DFT results

tetragonal TiPbO₃ (space group P4mm) / revPBE+D3 / E_form -2.26 eV/atom; vs measured: formation enthalpy -1194 kJ/mol (298 K, Kubaschewski's thermochemical tables)
defect chalcopyrite HgGa2S4 (space group I-4) / r²SCANh / lattice parameter along the a axis 5.579 angstrom / cell length c 10.255 angstrom; vs measured: a = 5.507, c = 10.23 Å (tetragonal)
lime (CaO) / rVV10 / volume per atom 14.0 Å³/atom; vs measured: volume 13.92 Å³/atom (300 K, diffraction)
ottemannite Sn₂S₃ / PBEsol / E_form -0.45 eV/atom; vs measured: formation enthalpy -254 kJ/mol, or -0.527 eV per atom (at 298 K, by Knudsen effusion)
tetragonal GdC₂ (space group I4/mmm) / PBEsol / volume per atom 13.9 Å³/atom
trigonal CsNO₃ (space group P3₁) / LDA / lattice parameter along the a axis 10.461 angstrom / cell length c 7.413 angstrom; vs measured: a = 10.95, c = 7.716 Å (II (trigonal), 298 K)
eulytine (Bi₄Si₃O₁₂) / PBEsol / isotropic modulus of rigidity 53.0 GPa / isotropic modulus of elasticity E 125 GPa / aggregate Poisson's ratio 0.180 / elastic constant C11 141 GPa / elastic constant C12 27.0 GPa / elastic constant C13 27.0 GPa
CsCl-type TlBr (space group Pm3̄m) / HSE06 / volume per atom 32.8 Å³/atom; vs measured: volume 31.52 Å³/atom (diffraction)